Relaxed structures from a DFT study of Nb on Sb's site in Sb2Se3 (Pnma)

They can include metastable forms and reference structures, such as a clean host or a free molecule. Learned potentials proposed many of the starting structures, and made any amorphous part.

A periodic cell (NbSb23Se36, charge +1, net moment 1 μB), relaxed in DD-RSH-CAM:
60
Lattice="0 0 -11.609 0 -11.9659 0 -12.0115 0 0" pbc="T T T"
Sb -4.3 -8.934 -11.211
Sb -4.309 -4.956 -11.172
Sb -4.3 -0.976 -11.196
Se -10.527 -5.011 -11.048
Se -10.638 -9.07 -10.88
Se -10.674 -0.959 -10.891
Se -6.626 -8.974 -10.106
Se -6.655 -4.977 -10.112
Se -6.633 -0.987 -10.1
Sb -11.694 -7.015 -9.584
Sb -11.722 -3.011 -9.627
Nb -11.936 -10.972 -9.473
Se -3.446 -10.955 -9.397
Se -3.494 -6.959 -9.4
Se -3.493 -2.982 -9.395
Se -9.599 -10.983 -8.303
Se -9.549 -6.922 -8.085
Se -9.57 -3.073 -8.111
Sb -5.61 -6.954 -7.789
Sb -5.614 -2.946 -7.787
Sb -5.577 -10.932 -7.74
Se -0.623 -9.14 -7.703
Se -0.627 -0.84 -7.702
Se -0.722 -4.991 -7.208
Sb -10.301 -9.092 -6.457
Sb -10.307 -0.947 -6.482
Se -4.475 -8.923 -6.391
Se -4.492 -4.949 -6.419
Se -4.476 -0.968 -6.394
Sb -10.333 -5.004 -6.205
Se -7.595 -10.996 -5.229
Se -7.6 -7.014 -5.2
Sb -1.755 -6.917 -5.25
Se -7.6 -3.01 -5.203
Sb -1.755 -3.017 -5.229
Sb -1.817 -10.956 -5.12
Se -11.337 -10.98 -4.478
Se -11.348 -7.1 -4.402
Se -11.348 -2.886 -4.39
Sb -6.447 -5.009 -3.862
Sb -6.465 -9.002 -3.843
Sb -6.462 -1.022 -3.839
Se -2.443 -4.968 -3.535
Se -2.44 -9.037 -3.397
Se -2.449 -0.909 -3.396
Se -8.577 -8.989 -2.217
Se -8.545 -4.988 -2.222
Se -8.579 -0.989 -2.222
Sb -0.142 -4.965 -1.858
Sb -0.2 -8.95 -1.77
Sb -0.196 -0.989 -1.769
Se -5.43 -10.967 -1.491
Se -5.415 -6.982 -1.508
Se -5.423 -2.979 -1.512
Se -1.518 -6.921 -0.71
Se -1.533 -3.01 -0.722
Sb -7.777 -10.987 -0.412
Sb -7.766 -7 -0.426
Sb -7.773 -2.999 -0.427
Se -1.311 -10.95 -0.263

A periodic cell (NbSb23Se36, charge +3, net moment 1 μB), relaxed in DD-RSH-CAM with forces of up to 0.12 eV/Å left:
60
Lattice="0 0 -11.609 0 -11.9659 0 -12.0115 0 0" pbc="T T T"
Sb -4.247 -8.883 -11.272
Sb -4.271 -1.029 -11.282
Sb -4.227 -4.953 -11.117
Se -10.557 -4.998 -10.94
Se -10.933 -9.227 -10.71
Se -10.945 -0.794 -10.731
Se -6.522 -9.012 -10.087
Se -6.615 -4.969 -10.11
Se -6.542 -0.934 -10.078
Sb -11.825 -3.033 -9.575
Nb -0.381 -10.967 -9.537
Sb -11.811 -6.958 -9.54
Se -2.998 -10.957 -9.369
Se -3.438 -6.955 -9.39
Se -3.438 -2.978 -9.399
Se -9.87 -10.987 -8.352
Se -9.585 -6.984 -8.096
Se -9.597 -3.005 -8.11
Sb -5.581 -6.96 -7.816
Sb -5.583 -2.942 -7.824
Se -0.711 -9.128 -7.566
Se -0.724 -0.836 -7.566
Sb -5.484 -10.926 -7.518
Se -0.713 -5.002 -7.247
Sb -10.336 -9.05 -6.477
Sb -10.347 -0.948 -6.498
Se -4.487 -4.944 -6.426
Se -4.399 -8.857 -6.315
Se -4.385 -1.024 -6.346
Sb -10.331 -4.987 -6.236
Se -7.472 -10.995 -5.36
Sb -1.748 -6.931 -5.251
Sb -1.749 -10.963 -5.229
Se -7.587 -6.995 -5.202
Se -7.587 -3.025 -5.204
Sb -1.769 -3.043 -5.244
Se -11.329 -7.074 -4.382
Se -11.352 -2.93 -4.388
Se -11.356 -10.98 -4.313
Sb -6.401 -5.001 -3.924
Sb -6.439 -8.963 -3.828
Sb -6.448 -1.037 -3.822
Se -2.461 -9.017 -3.459
Se -2.448 -4.994 -3.516
Se -2.468 -0.966 -3.465
Se -8.562 -8.997 -2.216
Se -8.45 -4.983 -2.164
Se -8.566 -0.967 -2.219
Sb -0.261 -8.982 -1.96
Sb -0.261 -0.994 -1.974
Sb -0.198 -4.972 -1.88
Se -5.389 -10.963 -1.491
Se -5.339 -7.015 -1.482
Se -5.343 -2.946 -1.473
Se -1.486 -6.947 -0.689
Se -1.509 -3.001 -0.692
Se -1.447 -10.98 -0.505
Sb -7.732 -10.976 -0.404
Sb -7.7 -7.014 -0.414
Sb -7.71 -2.988 -0.407

A periodic cell (NbSb23Se36, charge -2), relaxed in DD-RSH-CAM:
60
Lattice="0 0 -11.609 0 -11.9659 0 -12.0115 0 0" pbc="T T T"
Sb -4.28 -8.96 -11.158
Se -10.29 -5.094 -11.18
Sb -4.247 -0.956 -11.152
Se -10.443 -8.944 -11.137
Sb -4.228 -4.972 -11.139
Se -10.241 -1.16 -11.034
Se -6.663 -8.976 -10.105
Se -6.614 -5.013 -10.134
Se -6.621 -1.031 -10.118
Nb -11.074 -11.142 -10.048
Sb -11.855 -3.395 -9.882
Sb -11.837 -6.674 -9.844
Se -3.598 -10.931 -9.346
Se -3.506 -6.987 -9.335
Se -3.488 -3.005 -9.348
Se -0.661 -0.498 -8.594
Se -9.496 -10.714 -8.167
Se -9.669 -6.896 -7.955
Se -9.731 -3.184 -7.988
Sb -5.736 -10.942 -7.78
Sb -5.656 -6.941 -7.768
Sb -5.632 -2.961 -7.747
Se -0.818 -8.865 -7.1
Se -0.752 -4.879 -6.889
Sb -11.05 -1.212 -6.649
Se -4.47 -0.95 -6.455
Se -4.518 -8.965 -6.44
Se -4.452 -4.973 -6.423
Sb -10.419 -8.989 -6.295
Sb -10.263 -5.058 -6.163
Sb -1.383 -2.667 -5.429
Se -7.474 -3.052 -5.16
Se -7.551 -11.043 -5.14
Sb -1.869 -10.769 -5.084
Se -7.507 -7.036 -5.139
Sb -1.824 -6.848 -5.132
Se -11.44 -11.059 -4.366
Se -11.465 -7.035 -4.073
Se -11.348 -2.975 -3.869
Sb -6.348 -9.058 -3.817
Sb -6.305 -5.042 -3.809
Sb -6.332 -1.041 -3.831
Se -2.608 -4.897 -3.428
Se -2.586 -8.971 -3.311
Se -2.532 -0.833 -3.282
Se -8.468 -4.999 -2.268
Se -8.496 -9.01 -2.247
Se -8.464 -1.02 -2.242
Sb -0.393 -4.959 -2.126
Sb -0.315 -0.967 -1.967
Sb -0.281 -9.038 -1.731
Se -5.33 -10.974 -1.476
Se -5.333 -6.979 -1.517
Se -5.292 -3.012 -1.495
Se -1.487 -2.958 -0.571
Se -1.519 -7.074 -0.513
Sb -7.704 -7.01 -0.469
Sb -7.665 -3.013 -0.472
Sb -7.749 -10.981 -0.435
Se -1.186 -10.98 -0.027

A periodic cell (NbSb23Se36, charge -1, net moment 1 μB), relaxed in DD-RSH-CAM:
60
Lattice="0 0 -11.609 0 -11.9659 0 -12.0115 0 0" pbc="T T T"
Sb -4.277 -8.943 -11.15
Sb -4.258 -4.976 -11.155
Se -10.42 -8.822 -11.113
Sb -4.24 -0.965 -11.123
Se -10.417 -5.113 -10.982
Se -10.283 -1.284 -11.026
Nb -11.02 -11.133 -10.05
Se -6.659 -8.977 -10.106
Se -6.621 -5.016 -10.108
Se -6.621 -1.026 -10.112
Sb -11.792 -3.119 -9.79
Sb -11.728 -6.991 -9.739
Se -3.585 -10.927 -9.343
Se -3.499 -6.994 -9.334
Se -3.49 -3.003 -9.347
Se -0.649 -0.461 -8.626
Se -9.461 -10.723 -8.196
Se -9.614 -6.969 -7.95
Se -9.717 -3.047 -7.953
Sb -5.727 -10.943 -7.781
Sb -5.642 -6.942 -7.762
Sb -5.625 -2.967 -7.735
Se -0.768 -8.919 -7.134
Se -0.746 -4.894 -7.042
Sb -11.098 -1.142 -6.587
Se -4.521 -8.969 -6.419
Se -4.458 -4.973 -6.404
Se -4.479 -0.951 -6.435
Sb -10.4 -8.99 -6.236
Sb -10.299 -5.037 -6.216
Sb -1.434 -2.683 -5.467
Sb -1.796 -6.857 -5.206
Se -7.502 -3.051 -5.16
Se -7.572 -11.045 -5.14
Sb -1.872 -10.79 -5.101
Se -7.542 -7.036 -5.139
Se -11.465 -11.031 -4.279
Se -11.425 -7.005 -4.178
Se -11.359 -3.006 -3.961
Sb -6.385 -9.053 -3.827
Sb -6.354 -5.039 -3.794
Sb -6.353 -1.045 -3.838
Se -2.55 -4.929 -3.465
Se -2.575 -8.96 -3.342
Se -2.529 -0.881 -3.35
Se -8.518 -9.01 -2.221
Se -8.512 -5 -2.243
Se -8.474 -1.03 -2.221
Sb -0.39 -4.962 -2.065
Sb -0.309 -0.997 -2.027
Sb -0.309 -8.977 -1.818
Se -5.352 -10.979 -1.469
Se -5.348 -6.976 -1.499
Se -5.302 -3.019 -1.492
Se -1.474 -2.951 -0.572
Se -1.531 -7.072 -0.512
Sb -7.67 -3.028 -0.461
Sb -7.72 -10.995 -0.429
Sb -7.716 -7.001 -0.447
Se -1.116 -10.944 -0.119

A periodic cell (NbSb23Se36, charge -4), relaxed in DD-RSH-CAM with forces of up to 0.12 eV/Å left:
60
Lattice="0 0 -11.609 0 -11.9659 0 -12.0115 0 0" pbc="T T T"
Se -1.338 -11.042 -11.546
Sb -4.311 -5.005 -11.194
Sb -4.252 -1.009 -11.153
Sb -4.344 -8.915 -11.095
Se -10.427 -5.155 -10.921
Se -10.529 -1.11 -10.862
Se -10.506 -9.026 -10.698
Se -6.674 -4.901 -10.104
Se -6.641 -0.939 -10.065
Se -6.706 -8.882 -10.026
Nb -11.689 -11.098 -9.718
Sb -11.845 -3.079 -9.7
Sb -11.914 -7.005 -9.446
Se -3.64 -10.924 -9.282
Se -3.587 -6.899 -9.283
Se -3.558 -2.931 -9.321
Se -9.45 -11.069 -8.257
Se -9.625 -6.917 -8.052
Se -9.597 -3.167 -8.146
Sb -5.915 -10.887 -8.003
Sb -5.786 -2.904 -7.873
Se -0.513 -9.337 -7.823
Sb -5.846 -6.801 -7.752
Se -0.583 -0.898 -7.791
Se -0.74 -4.942 -7.175
Se -4.557 -8.905 -6.603
Se -4.554 -4.859 -6.453
Sb -10.345 -1.06 -6.495
Se -4.613 -0.86 -6.513
Sb -10.28 -9.195 -6.433
Sb -10.244 -5.081 -6.209
Sb -1.871 -7.075 -5.269
Se -7.658 -6.784 -5.32
Se -7.61 -2.911 -5.263
Sb -1.699 -3.267 -5.238
Se -7.663 -10.873 -5.141
Sb -1.936 -10.989 -5.046
Se -11.389 -11.019 -4.556
Se -11.382 -7.232 -4.593
Se -11.39 -2.844 -4.291
Sb -5.412 -9.635 -4.168
Sb -6.11 -0.722 -4.223
Sb -6.416 -4.918 -4.13
Se -2.418 -5.185 -3.562
Se -2.531 -8.965 -3.458
Se -2.556 -0.82 -3.243
Se -8.525 -4.898 -2.273
Se -8.479 -0.905 -2.281
Se -8.601 -8.86 -2.23
Sb -0.35 -0.983 -1.704
Sb -11.303 -8.461 -1.582
Sb -11.746 -5.549 -1.558
Se -5.355 -6.924 -1.43
Se -5.343 -2.916 -1.424
Se -5.467 -10.879 -1.323
Se -1.499 -2.98 -0.615
Sb -7.938 -10.921 -0.534
Sb -7.775 -6.862 -0.512
Sb -7.775 -2.862 -0.546
Se -1.572 -6.966 -0.395

A periodic cell (NbSb23Se36, charge -4, net moment 2 μB), relaxed in DD-RSH-CAM:
60
Lattice="0 0 -11.609 0 -11.9659 0 -12.0115 0 0" pbc="T T T"
Sb -4.308 -5.011 -11.199
Sb -4.224 -1.028 -11.186
Sb -4.326 -8.914 -11.122
Se -10.425 -5.13 -10.903
Se -10.57 -1.108 -10.901
Se -10.517 -8.972 -10.707
Se -6.67 -4.912 -10.099
Se -6.624 -0.938 -10.083
Se -6.682 -8.891 -10.033
Sb -11.835 -3.021 -9.673
Nb -11.803 -11.101 -9.54
Sb -11.865 -7.052 -9.475
Se -3.602 -10.937 -9.319
Se -3.579 -6.907 -9.295
Se -3.559 -2.932 -9.326
Se -9.51 -11.048 -8.268
Se -9.597 -3.13 -8.134
Sb -5.878 -10.901 -8.039
Se -9.617 -6.939 -8.042
Sb -5.786 -2.916 -7.886
Sb -5.839 -6.818 -7.763
Se -0.6 -9.238 -7.709
Se -0.622 -0.928 -7.69
Se -0.731 -4.979 -7.181
Se -4.54 -8.918 -6.61
Se -4.549 -4.867 -6.467
Sb -10.331 -1.061 -6.454
Se -4.579 -0.876 -6.538
Sb -10.34 -9.192 -6.393
Sb -10.238 -5.061 -6.2
Se -7.625 -6.807 -5.324
Sb -1.702 -3.253 -5.296
Se -7.6 -2.908 -5.26
Se -7.658 -10.892 -5.191
Sb -1.867 -7.077 -5.246
Sb -1.959 -11.003 -5.019
Se -11.379 -7.212 -4.56
Se -11.409 -11.022 -4.523
Se -11.358 -2.885 -4.412
Sb -5.439 -9.626 -4.186
Sb -6.049 -0.684 -4.249
Sb -6.406 -4.922 -4.147
Se -2.402 -5.141 -3.572
Se -2.539 -8.971 -3.425
Se -2.555 -0.876 -3.274
Se -8.598 -8.863 -2.25
Se -8.515 -4.907 -2.278
Se -8.464 -0.901 -2.282
Sb -11.313 -8.449 -1.593
Sb -0.355 -0.971 -1.574
Sb -11.751 -5.525 -1.542
Se -5.36 -6.929 -1.426
Se -5.342 -2.928 -1.43
Se -5.458 -10.886 -1.326
Se -1.547 -3.006 -0.578
Sb -7.774 -2.862 -0.563
Sb -7.916 -10.926 -0.544
Sb -7.786 -6.875 -0.518
Se -1.59 -6.951 -0.425
Se -1.317 -11.022 -0.045
